Computed values

Q: What does the study of adsorption in the RPA (on RPBE's orbitals and r2SCAN's structures) give for the (100) surface of MgO in Fm-3m (sites: 1)?
A: The ΔE_F* (RPA) is 2.00 eV.

Q: What does hybrid DFT (HSE06) give for monoclinic thallium gallium telluride in C2/c, No. 15?
A: The calculated Eg is 1.41 eV.
Measurements on TlGaTe2 (I4/mcm) find a band gap of 0.84 eV (thermal gap from electrical transport).

Task: estimate the DFT (r2SCAN) result for orthorhombic Fe₂Cu intermetallic in Fmmm, No. 69.
Answer: volume 11.7 Å^3/atom

Q: What does DFT-PBEsol give for C40 tantalum digermanide?
A: The calculated Eg is 0.00 eV.
In the lab, it shows a band gap of 0 eV (C40, a metal, no gap).